Calculated properties

Task: estimate the HSE06@PBE result for a sheet of MoS2.
Answer: computed smallest direct gap 2.173 eV

Task: estimate the DFT-r2SCAN result for rock-salt CdS (remark: without LO-TO splitting).
Answer: highest zone-center phonon 139 cm⁻¹
As measured, CdS (F-43m) has a highest zone-centre phonon of 246 cm⁻¹ (film, 4.1 nm, 100 K, in situ resonant Raman).

Task: estimate the PBE+U result for CrTl2O3 in No. 63.
Answer: formation energy -1.50 eV per atom

Q: What does MACE-MPA-0 (machine-learned potential) give for MoVN2 in No. 156 (-1.5% (0001) biaxial strain)?
A: The energy relative to the unstrained cell is 8.842 meV/atom and the mean in-plane stress, positive in tension is -10.31 GPa.

Task: estimate the TPSS result for B2 ScRu in Pm-3m.
Answer: density of states within about 0.2 eV of the Fermi level 0.857 states/eV per atom and mean Fermi velocity 5.489 10⁵ m/s

Task: estimate the DFT-PBE result for CaMg3 in Fm-3m (remark: doubtful: it includes the strain energy of another functional's geometry).
Answer: formation energy -0.05 eV per atom

Task: estimate the DFT-r2SCAN result for Zn2SrSb2 in No. 164 (ε_[11-20] = +3%, uniaxial).
Answer: energy relative to the unstrained cell 5.441 meV/atom and uniaxial stress, positive in tension 2.196 GPa

Q: What does DFT-PBEsol give for Ni6Fe5Mn in No. 123 (-1% (001) biaxial strain)?
A: The density of states within about 0.4 eV of the Fermi level is 0.949 states/eV per atom, the spin polarisation near the Fermi level is -5.48 %, the largest spin moment on one atom is 2.495 μB, the energy relative to the unstrained cell is 2.348 meV/atom and the mean in-plane stress, positive in tension is -3.441 GPa.

Task: estimate the DFT-PBEsol result for BiAgCs2IBr5 in No. 107 (at 4 gigapascals).
Answer: electron effective mass 0.26 electron masses

Q: What does HSE06@PBE give for HgInAsS3 in No. 9?
A: The computed band gap is 1.47 eV.

Task: estimate the PET-OMAD-S (machine-learned potential) result for Sc2YBN4 in No. 139.
Answer: lowest optical phonon at the zone centre (negative if imaginary) -502.6 cm⁻¹

Task: estimate the PBE+D3(BJ) result for PtVS2Se2 in No. 10.
Answer: mean distance from the V site to its 6 nearest neighbours 2.461 Å

Task: estimate the DFT-PBE result for LiZn in Cmmm.
Answer: density of states within about 0.4 eV of the Fermi level 0.315 states/eV per atom

Task: estimate the DFT-PBE result for ZnCdMgSe3 in No. 156 (with the lattice vectors of MgCdZnS3).
Answer: hole mass (harmonic mean over directions) 0.331 m_e

Task: estimate the SevenNet-l3i5 (machine-learned potential) result for PrLaCF in No. 160.
Answer: shear modulus (Hill average) 21.19 GPa, Young's modulus (Hill average) 58.04 GPa, elastic constant C11 132.8 GPa, elastic constant C12 58.56 GPa, elastic constant C13 49.32 GPa and elastic constant C33 98.89 GPa

Task: estimate the DFT-r2SCAN result for Al2LuLaO6 in No. 121.
Answer: computed band gap 4.40 eV

Q: What does rVV10 give for MoCrO6 in No. 11?
A: The hole mass (harmonic mean over directions) is 2.084 m_e.

Q: What does DFT-PBEsol give for BaLiP in No. 189 (+2.4% (0001) biaxial strain)?
A: The lattice constant a is 7.734 Å, the lattice constant c is 4.443 Å, the density is 3.793 g/cm³, the mean distance to the nearest neighbour is 3.014 Å, the shortest distance from Li to its first shell of neighbours is 2.840 Å and the longest distance from Li to its first shell of neighbours is 3.576 Å.

Q: What does SevenNet-l3i5 (machine-learned potential) give for Ruddlesden–Popper Ir2Sr3O7 in No. 68 (ε_[100] = +2%, uniaxial)?
A: The volume is 13.8 Å³ per atom.

Task: estimate the PBE+D3(BJ) result for ordered Ba2ZnAs0.5P0.5Bi in No. 8.
Answer: electron effective mass 0.47 electron masses

Task: estimate the SCAN result for Pt3Fe in Pm-3m (on the lattice of Ni3Fe).
Answer: magnetic moment 0.98 μB per atom
When unstrained Pt3Fe (disordered fcc, Fm-3m) is measured, the saturation moment per atom is 1 μB (disordered by cold working, low temperature).

Task: estimate the PBE+D3(BJ) result for 2H β-GaSe (+1.6% (0001) biaxial strain).
Answer: lattice constant a 3.827 Å, lattice constant c 15.77 Å, density 4.936 g/cm³, mean distance to the nearest neighbour 2.469 Å, shortest distance from Ga to its first shell of neighbours 2.446 Å and longest distance from Ga to its first shell of neighbours 2.492 Å
In the lab, unstrained GaSe (P63/mmc) shows a = 3.76, c = 15.94 Å (X-ray diffraction). In the lab, unstrained GaSe (hexagonal, P63/mmc) shows a density of 5.03 g/cm³.

Task: estimate the PW91 result for SrHfCu2Sb4 in P4mm (at 2 GPa).
Answer: density of states within about 0.2 eV of the Fermi level 0.369 states/eV per atom

Task: estimate the DFT-PBEsol result for ordered Sn0.5Ge0.5TiO4 in No. 47 (ε_[001] = -0.8%, uniaxial).
Answer: computed band gap 1.37 eV